Relaxed structures from a DFT study of Au on Sr's site in SrTiO3 (Pm-3m)

They can include metastable forms and reference structures, such as a clean host or a free molecule. Learned potentials proposed many of the starting structures, and made any amorphous part.

A periodic cell (AuO36Sr11Ti12, charge +1), relaxed in r2SCAN:
60
Lattice="3.9067 7.8133 3.9067 3.9067 3.9067 -7.8133 -3.9067 7.8133 -3.9067" pbc="T T T"
O 1.96 7.806 -9.71
O -0.004 9.726 -9.701
O 1.975 15.636 -9.723
Sr 0.015 11.744 -7.908
O 1.839 5.942 -7.77
Sr 3.862 7.8 -7.823
O 1.953 9.799 -7.792
O 1.952 13.641 -7.802
Sr 3.862 15.64 -7.817
Ti 2.019 5.824 -5.942
Ti 5.779 9.663 -5.888
O -0.002 9.754 -5.897
Ti 1.945 9.751 -5.914
O 3.914 9.791 -5.883
Ti -1.866 9.86 -5.885
O 3.9 13.647 -5.863
Ti 1.907 13.654 -5.931
Ti 5.753 13.775 -5.869
O 1.966 15.609 -5.861
O 1.913 3.906 -5.766
O -0.001 5.878 -5.843
O 3.923 5.911 -5.831
O 1.971 7.835 -5.823
O 1.952 11.724 -5.792
O 5.847 11.719 -5.657
O -1.921 7.816 -5.6
O -1.836 5.727 -3.855
O 1.927 5.878 -3.887
Sr 0.019 7.801 -3.911
Sr 3.882 7.789 -3.945
O 5.76 9.695 -3.877
O 1.929 9.771 -3.892
O -1.801 9.904 -3.872
Sr 0.036 11.746 -3.932
Sr 3.93 11.69 -3.915
Sr 3.877 15.643 -3.941
O 1.902 13.744 -3.838
O 1.943 3.908 -1.97
O 3.899 5.847 -1.978
Ti -2.004 5.913 -2.033
Ti 1.896 5.867 -2.013
Ti -1.961 9.714 -2.049
Ti 1.93 9.754 -1.999
O 3.891 9.777 -1.953
Ti 5.883 9.802 -2.05
O 1.943 11.719 -1.955
Ti 2.069 13.584 -1.964
O 0.017 5.841 -1.866
O -1.881 7.814 -1.943
O 1.941 7.813 -1.95
O 0.023 9.784 -1.868
O 0.004 1.981 -1.708
O 0.009 13.65 -1.724
Sr 3.914 7.821 -0.361
Sr -0.02 7.813 -0.044
Sr 3.921 11.688 -0.03
O 2.047 5.893 0.053
O 2.027 9.731 0.066
O 5.783 9.683 0.073
Au 3.911 7.814 2.513

A periodic cell (AuO36Sr11Ti12, charge -1), relaxed in r2SCAN:
60
Lattice="3.9067 7.8133 3.9067 3.9067 3.9067 -7.8133 -3.9067 7.8133 -3.9067" pbc="T T T"
Ti 1.929 13.678 -9.789
O 1.865 11.725 -9.658
O 1.992 5.976 -7.812
Sr 0.017 7.829 -7.822
O 1.866 9.715 -7.804
O -1.854 9.845 -7.806
Sr -0.005 11.721 -7.836
O 2.051 13.751 -7.808
O -1.738 7.828 -5.956
O 3.914 9.605 -5.965
O 0.005 13.53 -5.968
O 2.087 3.916 -5.898
Ti 1.967 5.859 -5.877
Ti -1.969 9.755 -5.865
Ti 1.948 9.773 -5.868
O 2.121 11.731 -5.903
O 5.63 11.735 -5.862
Ti 1.956 13.691 -5.866
O 3.909 17.392 -5.9
O 1.797 7.82 -5.787
Ti 5.852 9.791 -5.842
O 0.012 9.933 -5.764
Ti 5.867 13.667 -5.844
O 3.896 13.851 -5.764
O 1.789 15.64 -5.778
O 3.909 6.059 -5.735
Sr 0.002 3.916 -3.894
O 1.853 5.813 -3.902
O -1.768 5.864 -3.892
Sr -0.016 7.821 -3.906
Sr 3.886 7.824 -3.887
O -2.013 9.747 -3.904
O 5.692 9.662 -3.894
O 2.066 9.83 -3.901
Sr -0.003 11.726 -3.915
Sr 3.921 11.73 -3.901
O 1.831 13.624 -3.89
O -1.804 3.916 -1.994
Ti -1.974 5.876 -1.978
O 2.1 7.821 -1.986
O 0.006 9.632 -2.047
Ti 5.872 9.789 -1.975
O -1.773 11.733 -2.004
O 3.906 13.525 -2.047
O 1.824 3.913 -1.89
Ti 1.948 5.863 -1.947
Ti 1.947 9.79 -1.947
O 1.785 11.74 -1.907
Ti 1.958 13.707 -1.941
O 0.016 5.995 -1.825
O 3.902 9.931 -1.835
O 0.003 13.879 -1.79
Sr -0.003 3.896 -0.016
O 2.097 5.911 0.016
Sr -0.01 7.833 -0.014
Sr 3.906 7.824 0.011
O 1.845 9.74 0.004
Sr -0.004 11.738 -0.011
Au 0.027 15.586 -0.048
O 3.906 9.68 1.818

A periodic cell (AuO36Sr11Ti12, atomic moments summing to 0.9 μB), relaxed in r2SCAN with forces of up to 0.19 eV/Å left:
60
Lattice="3.9067 7.8133 3.9067 3.9067 3.9067 -7.8133 -3.9067 7.8133 -3.9067" pbc="T T T"
Ti 1.916 9.762 -9.802
Ti 1.915 13.646 -9.795
O 1.861 11.748 -9.645
O 1.944 6.021 -7.818
Sr 0.025 7.824 -7.815
O 1.951 9.712 -7.792
Sr -0.007 11.715 -7.838
O 2.011 13.782 -7.801
O 2.327 3.936 -6.071
O -1.694 7.854 -5.952
Ti 1.984 5.905 -5.904
O 3.933 9.568 -5.928
Ti 1.916 9.784 -5.885
O 2.151 11.743 -5.901
O 5.591 11.757 -5.877
O 0.02 13.525 -5.938
Ti 5.838 13.649 -5.852
Ti 1.942 13.67 -5.878
O 3.942 6.135 -5.803
O 1.79 7.818 -5.761
Ti -2.007 9.726 -5.805
O 0.034 9.949 -5.833
O 3.888 13.893 -5.801
O 3.933 17.35 -5.823
O 1.755 15.668 -5.748
O 1.996 2.109 -3.905
Sr -0.032 3.917 -3.854
O 1.931 5.744 -3.931
O -1.798 5.9 -3.881
Sr -0.024 7.816 -3.89
Sr 3.884 7.825 -3.893
O 5.769 9.679 -3.893
O -1.923 9.759 -3.898
O 2.033 9.853 -3.9
Au 7.384 11.296 -3.904
Sr -0.001 11.705 -3.947
Sr 3.895 11.726 -3.913
O 1.844 13.639 -3.867
O -1.774 3.928 -2.001
Ti 1.946 5.838 -1.984
O 2.141 7.838 -2.005
O 0.025 9.624 -1.993
Ti 1.925 9.782 -1.96
O -1.697 11.768 -2.01
O 3.933 13.477 -2.001
O 1.83 3.925 -1.864
O 0.051 6.023 -1.88
Ti 5.82 9.724 -1.867
O 3.936 10.029 -1.888
O 1.748 11.775 -1.903
Ti 1.993 13.692 -1.943
O 0.022 14.052 -1.728
Sr -0.022 3.888 -0.054
O 2.096 5.927 0.017
Sr -0.015 7.828 -0.037
O 1.911 9.758 0
Sr -0.003 11.71 -0.006
Sr 3.878 7.805 0.05
Ti 1.887 5.821 1.888
O 3.916 9.653 1.894

A periodic cell (AuO36Sr11Ti12, charge +2, atomic moments summing to 0.9 μB), relaxed in r2SCAN with forces of up to 0.39 eV/Å left:
60
Lattice="3.9067 7.8133 3.9067 3.9067 3.9067 -7.8133 -3.9067 7.8133 -3.9067" pbc="T T T"
Ti 1.901 9.806 -9.789
O 0.043 9.593 -9.587
O 1.952 15.636 -9.611
O 1.725 13.586 -7.865
Sr -0.01 7.827 -7.794
O 2.117 9.776 -7.803
Sr 0.007 11.687 -7.771
Au 3.349 4.252 -7.502
O 3.903 5.841 -6.313
O 3.932 13.784 -6.084
O 1.9 15.665 -6.082
O 0.011 9.824 -6.022
O -1.748 7.782 -5.885
O 1.931 7.792 -5.904
Ti 1.949 9.798 -5.876
Ti 1.914 13.673 -5.856
O 2.252 3.907 -5.834
O 2.037 11.728 -5.845
O 0.045 5.746 -5.731
Ti 1.855 5.958 -5.743
Ti -1.931 9.723 -5.722
O 3.924 9.71 -5.658
O 0.008 13.595 -5.736
O 6.242 10.237 -3.984
O 2.119 13.755 -3.98
Sr -0.033 3.967 -3.889
O 2.15 5.855 -3.925
Sr -0.051 7.829 -3.851
Sr 3.862 7.817 -3.875
O 1.798 9.706 -3.915
O -1.647 9.85 -3.891
Sr 0.031 11.745 -3.902
Sr 3.82 11.717 -3.937
O 5.606 13.553 -3.929
O 3.981 9.861 -2.207
O 0.026 13.671 -2.178
O 0.037 5.931 -2.094
O 1.934 11.712 -2.052
O 1.793 3.82 -2.017
O -1.975 7.794 -1.983
Ti 1.973 9.802 -1.986
O -1.752 3.833 -1.907
Ti 1.917 5.861 -1.914
O 2.038 7.801 -1.911
Ti 5.847 9.702 -1.874
Ti -1.896 9.784 -1.915
Ti 1.872 13.726 -1.914
O 0.024 9.739 -1.748
O -0.01 1.488 -1.447
Sr -0.05 7.798 -0.051
Sr -0.006 3.945 -0.031
O 1.833 5.742 -0.014
Sr 3.887 7.789 0.037
O 5.651 9.706 -0.033
O 2.271 9.838 -0.026
Sr -0.007 11.813 -0.027
O 1.879 13.569 -0.015
O 1.787 7.805 1.681
Ti 1.891 9.763 1.825
Ti 1.927 5.926 1.917

A periodic cell (AuO36Sr11Ti12, charge +3), relaxed in r2SCAN with forces of up to 0.20 eV/Å left:
60
Lattice="3.9067 7.8133 3.9067 3.9067 3.9067 -7.8133 -3.9067 7.8133 -3.9067" pbc="T T T"
O 0.034 10.298 -10.208
O -1.722 9.891 -7.881
O 2.025 13.777 -7.851
O 2.376 5.98 -7.798
O 1.779 9.697 -7.832
Sr 3.908 11.709 -7.789
Sr -0.008 7.808 -7.744
Sr 0.012 11.695 -7.671
Au 3.475 4.344 -7.368
O 0.058 5.922 -5.968
Ti -2.047 9.741 -5.88
Ti 1.914 9.794 -5.855
O 3.967 9.925 -5.94
O 1.894 11.716 -5.934
O 5.685 15.604 -5.878
O 2.126 7.79 -5.789
Ti 1.973 13.661 -5.784
O 2.261 15.634 -5.759
O 3.9 5.439 -5.723
Ti 1.851 5.965 -5.714
O 0.013 9.666 -5.665
Ti 5.869 9.715 -5.74
O 4.013 13.442 -5.749
O 6.31 11.673 -5.305
Sr -0.013 3.939 -3.919
O 1.917 5.705 -3.901
O -1.747 5.853 -3.927
Sr -0.049 7.837 -3.874
O -2.494 9.337 -3.937
O 5.747 9.419 -3.918
O 2.092 9.798 -3.905
Sr 3.821 11.69 -3.926
Sr 0.055 11.758 -3.894
O 1.941 13.566 -3.926
Sr 3.872 7.789 -3.841
O 5.746 11.723 -2.354
O 1.886 7.781 -2.066
O -0.014 9.86 -2.149
O 1.943 15.593 -2.148
Ti -1.914 5.977 -1.978
O 3.967 5.968 -1.99
Ti 5.859 9.682 -1.957
Ti 1.968 9.775 -1.986
O 0.026 5.728 -1.868
Ti -1.889 9.757 -1.894
O 2.087 11.651 -1.875
O 0.038 13.439 -1.929
Ti 1.878 13.716 -1.891
Ti 1.958 5.883 -1.838
O -1.655 7.795 -1.828
O 3.986 9.657 -1.844
O 2.077 3.856 -1.735
Sr 0.028 4.019 -0.01
O 2.043 6.047 0.049
O 1.855 9.576 0.012
Sr 0.033 11.735 -0.007
Sr 3.913 7.798 0.062
O 3.941 9.911 1.635
O 1.818 3.821 1.748
Ti 1.963 9.832 1.887

A periodic cell (AuO36Sr11Ti12, charge +2, atomic moments summing to 0.9 μB), relaxed in r2SCAN with forces of up to 0.51 eV/Å left:
60
Lattice="3.9067 7.8133 3.9067 3.9067 3.9067 -7.8133 -3.9067 7.8133 -3.9067" pbc="T T T"
O 2.013 7.797 -9.65
Ti 2.039 13.777 -9.651
O 2.027 9.968 -7.891
Sr -0.01 11.741 -7.917
O 1.757 13.511 -7.865
Sr 3.898 7.899 -7.807
Sr 3.921 11.71 -7.788
Sr 3.887 15.663 -7.776
O 3.879 5.712 -6.269
O 1.98 7.805 -6.018
O -0.04 9.725 -6.045
Ti -1.876 9.864 -6.027
O 3.87 13.7 -6.04
O 1.891 15.601 -6.018
Ti 1.868 5.874 -5.907
Ti 1.99 9.81 -5.859
O 5.767 7.793 -5.757
O 3.874 9.776 -5.815
Ti 5.772 13.64 -5.812
Ti 1.916 13.727 -5.813
O 1.846 3.887 -5.731
O -0.057 5.937 -5.742
O 1.931 11.731 -5.749
O 3.86 17.493 -5.742
O -2.143 7.822 -5.506
O 2.112 5.972 -3.983
Sr 0.066 7.824 -3.917
Sr 3.882 7.875 -3.888
Au -3.3 8.461 -3.923
O 1.817 9.674 -3.94
O 5.882 9.834 -3.939
O -1.726 9.979 -3.937
Sr 3.884 11.697 -3.908
Sr 0.068 11.784 -3.929
O 5.543 13.595 -3.934
O 2.019 13.848 -3.894
Sr 3.924 15.629 -3.947
O -2.129 7.821 -2.359
O 1.859 3.894 -2.14
O -0.033 5.942 -2.102
O 3.87 9.754 -2.084
O 1.939 11.712 -2.104
O -0.044 13.587 -2.099
Ti -1.958 5.8 -1.979
Ti 1.957 5.908 -1.96
Ti 5.901 9.829 -2.048
O 3.873 5.832 -1.862
O 1.941 7.818 -1.883
Ti 2.016 9.771 -1.919
Ti 1.901 13.616 -1.884
O -0.029 9.736 -1.793
O -0.018 1.821 -1.581
O 1.843 5.753 -0.046
Sr 3.878 7.806 0.02
O 5.669 9.591 -0.003
O 2.122 9.87 0.016
Sr 3.882 11.76 -0.04
O 1.857 13.411 -0.02
O 1.876 7.806 1.788
Ti 1.988 5.928 1.968

A periodic cell (AuO36Sr11Ti12, atomic moments summing to 0.9 μB), relaxed in r2SCAN with forces of up to 0.26 eV/Å left:
60
Lattice="3.9067 7.8133 3.9067 3.9067 3.9067 -7.8133 -3.9067 7.8133 -3.9067" pbc="T T T"
O 1.806 9.681 -7.862
O -1.778 9.912 -7.866
Sr -0.01 11.723 -7.891
O 2.029 6.124 -7.838
O 2.056 13.802 -7.821
O 3.942 17.766 -6.167
O 3.927 9.886 -6.053
Ti 1.967 5.871 -5.957
O 1.903 11.739 -5.989
Ti 5.795 9.698 -5.901
Ti -1.992 9.75 -5.881
Ti 1.91 9.763 -5.922
Ti 1.939 13.655 -5.903
O 3.932 5.887 -5.757
O 2.02 7.849 -5.764
O 0.034 9.747 -5.772
O 3.935 13.571 -5.773
O 2.104 15.644 -5.725
O 6.064 11.754 -5.599
Sr 0.01 7.843 -3.957
Sr -0.001 11.706 -3.951
O 1.872 5.754 -3.931
O -1.67 5.937 -3.932
Sr 3.829 7.759 -3.93
O 5.576 9.51 -3.92
O -1.98 9.719 -3.938
O 2.09 9.89 -3.917
Au 7.4 11.3 -3.935
Sr 3.876 11.716 -3.94
O 1.841 13.558 -3.9
Sr 3.91 15.616 -3.919
O 5.861 11.743 -2.181
O 0.039 2.112 -2.128
O 3.931 5.96 -2.055
O 1.903 7.825 -2.088
O 0.022 9.847 -2.054
O 3.947 13.711 -2.103
O 1.993 15.654 -2.131
Ti -1.928 5.891 -2.042
Ti 1.952 5.853 -1.995
Ti -2.001 9.718 -2.036
Ti 5.782 9.702 -1.973
Ti 1.915 9.772 -1.994
Ti 1.971 13.696 -1.963
O 2.06 3.944 -1.859
O 0.024 5.795 -1.824
O -1.813 7.838 -1.841
O 3.923 9.728 -1.787
O 2.015 11.727 -1.843
O 0.036 13.673 -1.757
Sr 0.018 3.895 -0.052
Sr -0.006 7.828 -0.056
O 2.101 6.02 0.019
Sr 3.895 7.809 0.036
O 1.856 9.613 0.013
Sr -0.024 11.695 -0.044
Sr 3.919 11.739 -0.045
O 1.952 3.93 1.786
O 1.862 11.752 1.794
Ti 1.95 9.805 1.929

A periodic cell (AuO36Sr11Ti12, atomic moments summing to 0.9 μB), relaxed in r2SCAN with forces of up to 0.26 eV/Å left:
60
Lattice="3.9067 7.8133 3.9067 3.9067 3.9067 -7.8133 -3.9067 7.8133 -3.9067" pbc="T T T"
Ti 1.874 9.825 -9.844
O -0.018 9.825 -9.675
Sr 3.859 7.838 -7.857
O 2.038 9.666 -7.853
Sr -0.049 11.72 -7.874
O 1.758 13.745 -7.886
Sr 3.851 15.654 -7.846
O 3.901 5.569 -6.174
O 5.654 7.798 -5.984
O 0.016 9.637 -5.989
O 1.805 11.716 -5.989
O 3.889 13.51 -6.04
Ti 1.844 5.912 -5.866
Ti 5.819 9.728 -5.851
Ti -1.988 9.759 -5.858
Ti 1.92 9.782 -5.923
Ti 1.886 13.681 -5.876
Ti 5.772 13.747 -5.916
O 2.145 7.805 -5.792
O 3.915 9.959 -5.827
O 2.057 15.602 -5.804
O -0.009 5.978 -5.745
O 2.092 5.783 -3.962
O -1.767 9.748 -3.954
Sr -0.015 11.709 -3.961
Sr -0.056 7.826 -3.93
Sr 3.866 7.829 -3.881
O 5.852 9.572 -3.923
O 1.858 9.85 -3.932
Sr 3.848 11.73 -3.933
Au 7.364 12.137 -3.948
O 2.047 13.572 -3.941
O 5.595 13.889 -3.945
Sr 3.818 15.673 -3.935
O 0.001 5.728 -2.083
O 1.807 7.812 -2.09
O 5.696 11.71 -2.093
O -0.014 13.465 -2.097
O 1.87 15.621 -2.109
Ti 1.902 5.859 -1.966
O 3.879 9.638 -2.029
Ti -1.962 9.749 -2.001
Ti 1.928 9.779 -1.992
Ti 5.827 9.775 -1.99
O -0.003 2.099 -1.872
O 2.077 3.917 -1.919
O 3.892 5.988 -1.864
O -1.78 7.799 -1.891
O -0.03 9.903 -1.862
O 2.072 11.704 -1.883
Ti 1.849 13.703 -1.947
Sr -0.033 7.799 -0.055
O 1.852 5.987 -0.008
Sr 3.866 7.816 0.012
O 2.027 9.616 -0.003
O 5.751 9.854 -0.03
Sr 3.875 11.723 -0.026
O 1.875 13.716 -0.034
O 1.829 11.71 1.779
O 2.217 7.794 2.179

A periodic cell (AuO36Sr11Ti12, charge -1), relaxed in r2SCAN:
60
Lattice="3.9067 7.8133 3.9067 3.9067 3.9067 -7.8133 -3.9067 7.8133 -3.9067" pbc="T T T"
O 0.002 9.732 -9.723
O 1.903 5.912 -7.816
O 1.969 9.754 -7.819
Sr -0.007 11.719 -7.834
O 1.955 13.698 -7.818
O 0.002 5.862 -5.857
Ti 1.958 5.854 -5.881
Ti -1.966 9.747 -5.858
O 0.005 9.782 -5.878
Ti 1.954 9.769 -5.877
O 3.907 9.754 -5.864
O 1.965 11.722 -5.879
O 0.003 13.677 -5.86
Ti 1.959 13.688 -5.867
O 3.91 13.686 -5.877
O 3.907 5.904 -5.83
O 1.941 7.814 -5.849
O 1.95 15.628 -5.843
O 1.949 1.962 -3.91
O -1.914 5.83 -3.912
O 1.955 5.869 -3.91
Sr -0.016 7.809 -3.916
Sr 3.9 7.815 -3.908
O 5.822 9.718 -3.908
O -1.897 9.808 -3.914
O 1.953 9.776 -3.909
Sr 0.004 11.72 -3.918
Sr 3.924 11.725 -3.913
O 1.969 13.655 -3.913
Sr 3.908 15.629 -3.918
O 0.004 1.997 -1.99
O -1.949 3.912 -1.959
O 1.966 3.91 -1.966
Ti -1.974 5.862 -1.978
O 0.003 5.854 -1.957
Ti 1.944 5.852 -1.959
O 1.949 7.818 -1.952
Ti -1.973 9.747 -1.975
Ti 1.948 9.771 -1.959
O 3.908 9.755 -1.951
Ti 5.868 9.791 -1.965
O 1.974 11.724 -1.957
O 0.004 13.633 -2.006
O 2.005 15.629 -2.01
O -1.896 7.819 -1.9
O 0.006 9.789 -1.945
O 5.816 11.722 -1.916
Ti 1.945 13.686 -1.948
Sr 0.002 3.89 -0.006
O 1.947 5.856 -0.006
Sr 0.001 7.811 -0.006
Sr 3.91 7.815 0.01
O 1.958 9.776 0
Sr -0.004 11.731 -0.008
Sr 3.902 11.72 -0.004
O 1.956 3.91 1.942
O 1.907 7.815 1.907
Ti 1.968 5.859 1.964
Ti 1.968 9.748 1.959
Au 3.9 7.814 3.9

A periodic cell (AuO36Sr11Ti12, charge +1), relaxed in r2SCAN with forces of up to 0.44 eV/Å left:
60
Lattice="3.9067 7.8133 3.9067 3.9067 3.9067 -7.8133 -3.9067 7.8133 -3.9067" pbc="T T T"
O 2.008 7.791 -9.632
O 2.038 9.968 -7.897
Sr -0.002 11.75 -7.92
O 1.76 13.524 -7.911
Sr 3.909 11.719 -7.799
Sr 3.868 15.654 -7.791
O 3.853 5.692 -6.287
O -0.02 9.708 -6.074
O 3.865 13.703 -6.062
O 1.991 7.804 -6.042
O 1.894 15.603 -6.018
Ti 1.877 5.875 -5.902
Ti 1.99 9.798 -5.868
Ti -1.859 9.881 -5.899
Ti 1.924 13.72 -5.859
O 3.875 9.782 -5.818
Ti 5.894 9.831 -5.819
O 1.933 11.729 -5.775
Ti 5.781 13.641 -5.798
O 1.827 3.886 -5.713
O -0.062 5.947 -5.731
O 5.74 7.806 -5.732
O 3.856 17.487 -5.727
O -2.149 7.803 -5.498
O 2.107 5.988 -3.994
Sr 0.05 7.852 -3.911
Sr 3.885 7.865 -3.889
Au -3.379 8.372 -3.932
O 1.828 9.675 -3.949
O 5.864 9.832 -3.918
O -1.602 10.11 -3.939
Sr 3.88 11.684 -3.907
Sr 0.101 11.816 -3.933
O 5.499 13.591 -3.935
O 2.02 13.835 -3.91
Sr 3.895 15.626 -3.939
O -2.138 7.796 -2.376
O 1.858 3.916 -2.167
O -0.033 5.941 -2.112
O 3.869 9.741 -2.07
O 1.957 11.708 -2.113
O -0.047 13.58 -2.086
Ti -1.961 5.804 -1.98
Ti 1.955 5.908 -1.954
Ti 5.888 9.822 -1.996
Ti -1.859 9.882 -1.961
O 3.874 5.845 -1.888
O 1.937 7.823 -1.88
Ti 2.006 9.771 -1.909
Ti 1.909 13.623 -1.879
O -0.018 9.736 -1.772
O -0.042 1.815 -1.571
O 1.853 5.757 -0.05
Sr 0.022 3.979 0.007
Sr 3.901 7.819 0.046
O 5.677 9.598 0.041
O 2.122 9.869 0.018
Sr 3.886 11.738 -0.017
O 1.861 13.369 -0.02
O 1.864 7.804 1.783

A periodic cell (AuO36Sr11Ti12, atomic moments summing to 0.9 μB), relaxed in r2SCAN with forces of up to 0.33 eV/Å left:
60
Lattice="3.9067 7.8133 3.9067 3.9067 3.9067 -7.8133 -3.9067 7.8133 -3.9067" pbc="T T T"
O 1.964 7.802 -9.644
O -0.044 9.695 -9.628
O 2.049 9.934 -7.873
Sr -0.002 11.744 -7.89
O 1.777 13.54 -7.882
Sr 3.907 11.728 -7.811
Sr 3.88 15.651 -7.797
O 3.858 5.768 -6.152
O -0.025 9.728 -6.062
O 1.964 7.812 -6.028
O 3.866 13.692 -6.049
O 1.904 15.614 -6.011
Ti 1.918 5.865 -5.89
Ti 1.98 9.786 -5.866
Ti -1.887 9.85 -5.894
Ti 1.943 13.713 -5.862
O 3.873 9.779 -5.794
O 1.924 11.726 -5.777
Ti 5.829 13.66 -5.808
O 1.839 3.895 -5.716
O -0.051 5.912 -5.741
O 5.762 7.809 -5.741
O -2.071 7.804 -5.638
O 2.081 5.999 -3.968
Sr 0.022 7.836 -3.912
Sr 3.9 7.852 -3.897
Au -3.499 8.247 -3.927
O 1.812 9.662 -3.945
O 5.882 9.841 -3.924
O -1.677 10.054 -3.943
Sr 3.89 11.704 -3.905
Sr 0.07 11.791 -3.933
O 5.555 13.598 -3.933
O 2.033 13.811 -3.925
Sr 3.9 15.627 -3.924
O 1.884 3.913 -2.159
O -2.059 7.803 -2.244
O -0.03 5.901 -2.102
O 3.869 9.742 -2.085
O 1.947 11.71 -2.118
O -0.04 13.595 -2.104
Ti -1.964 5.845 -1.976
Ti 1.954 5.898 -1.95
Ti 5.89 9.818 -1.989
Ti -1.894 9.854 -1.962
O 3.873 5.857 -1.876
O 1.923 7.819 -1.871
Ti 1.991 9.783 -1.922
Ti 1.926 13.665 -1.895
O -0.026 9.752 -1.797
O -0.041 1.889 -1.717
Sr 0.01 3.952 0.003
O 1.834 5.74 -0.041
Sr 3.904 7.821 0.035
O 5.685 9.616 0.006
O 2.09 9.886 -0.004
Sr 3.891 11.74 -0.008
O 1.865 13.413 -0.021
O 1.87 7.808 1.772
Ti 1.989 5.921 1.987

A periodic cell (AuO36Sr11Ti12, charge +1), relaxed in r2SCAN with forces of up to 0.41 eV/Å left:
60
Lattice="3.9067 7.8133 3.9067 3.9067 3.9067 -7.8133 -3.9067 7.8133 -3.9067" pbc="T T T"
O 2.023 11.751 -9.608
O -1.78 9.962 -7.867
Sr -0.005 11.745 -7.875
O 2.034 6.188 -7.814
Sr 0.007 7.812 -7.814
O 1.771 9.686 -7.849
O 2.041 13.804 -7.777
Sr 3.877 15.576 -7.833
O 3.934 17.736 -6.26
O 3.911 9.81 -6.066
O -1.835 7.859 -6.022
Ti 1.978 5.931 -5.941
Ti 5.75 9.667 -5.862
Ti 1.888 9.787 -5.919
O 1.964 11.736 -5.947
Ti 1.945 13.654 -5.875
O 3.938 5.988 -5.75
Ti -1.991 9.73 -5.834
O 0.024 9.827 -5.762
Ti 5.861 13.749 -5.843
O 1.931 7.849 -5.722
O 3.928 13.622 -5.722
O 2.029 15.647 -5.66
O 6.028 11.755 -5.457
Sr -0.001 3.934 -3.888
O 1.876 5.723 -3.93
O -1.607 5.97 -3.894
Sr 3.794 7.74 -3.89
Sr 0.016 7.874 -3.922
O 5.495 9.449 -3.894
O -1.97 9.722 -3.908
O 2.068 9.885 -3.882
Au 7.271 11.182 -3.897
Sr 0.007 11.687 -3.936
Sr 3.851 11.707 -3.918
O 1.785 13.567 -3.833
O 6.049 11.754 -2.331
O 0.038 2.068 -2.103
O 1.969 7.828 -2.054
O -1.836 11.747 -2.097
O 3.952 13.605 -2.101
Ti 1.976 5.834 -1.953
Ti -1.889 5.915 -2.031
O 3.929 5.888 -2.033
Ti -2.006 9.721 -2.014
O 0.017 9.765 -2.009
Ti 1.902 9.758 -1.958
Ti 5.75 9.681 -1.925
Ti 2.015 13.679 -1.923
O 1.993 3.955 -1.815
O 0.03 5.863 -1.772
O 3.913 9.862 -1.755
O 1.896 11.756 -1.793
O 0.04 13.866 -1.544
Sr 0.029 3.9 -0.038
Sr -0.017 7.839 -0.025
O 2.133 6.032 0.073
Sr 3.898 7.81 0.095
O 1.855 9.587 0.065
O 1.895 11.764 1.803

A periodic cell (AuO36Sr11Ti12, charge -1), relaxed in r2SCAN with forces of up to 0.15 eV/Å left:
60
Lattice="3.9067 7.8133 3.9067 3.9067 3.9067 -7.8133 -3.9067 7.8133 -3.9067" pbc="T T T"
Ti 1.913 9.761 -9.802
Ti 1.906 13.65 -9.805
O 1.882 11.74 -9.638
O 1.946 6.011 -7.813
Sr 0.007 7.824 -7.825
O 1.925 9.705 -7.8
Sr -0.018 11.72 -7.838
O 2.005 13.778 -7.8
O -1.739 7.837 -5.954
O 2.132 3.928 -5.948
Ti 1.945 5.855 -5.879
O 3.925 9.614 -5.923
Ti -1.986 9.742 -5.856
Ti 1.931 9.769 -5.878
O 2.119 11.739 -5.915
O 0.016 13.539 -5.916
Ti 1.94 13.684 -5.879
O 3.922 17.395 -5.86
O 3.925 6.068 -5.793
O 1.808 7.822 -5.762
Ti 5.841 9.751 -5.846
O 0.026 9.935 -5.821
O 5.648 11.746 -5.839
Ti 5.85 13.647 -5.84
O 3.905 13.855 -5.817
O 1.799 15.651 -5.754
O 2.008 2.064 -3.902
Sr -0.013 3.916 -3.89
O 1.917 5.787 -3.903
O -1.813 5.895 -3.892
Sr -0.019 7.814 -3.896
Sr 3.875 7.815 -3.898
O 5.732 9.63 -3.893
O -1.929 9.752 -3.902
O 2.021 9.851 -3.897
Sr -0.001 11.725 -3.918
Sr 3.904 11.722 -3.904
Au 7.748 11.665 -3.909
O 1.896 13.617 -3.888
O -1.795 3.929 -2.009
O 2.108 7.831 -2.002
O 0.019 9.642 -1.988
Ti 1.926 9.781 -1.951
Ti 5.842 9.774 -1.965
O -1.766 11.744 -2.02
O 3.922 13.522 -1.999
Ti 1.929 13.697 -1.952
O 1.837 3.921 -1.869
Ti 1.936 5.851 -1.949
O 0.031 6.002 -1.878
O 3.918 9.952 -1.884
O 1.803 11.746 -1.888
O 0.018 13.864 -1.862
Sr -0.013 3.893 -0.015
O 2.045 5.935 0.014
Sr -0.007 7.825 -0.012
Sr 3.888 7.811 0.026
O 1.914 9.73 0.008
Sr -0.01 11.728 -0.013
O 3.921 9.68 1.877
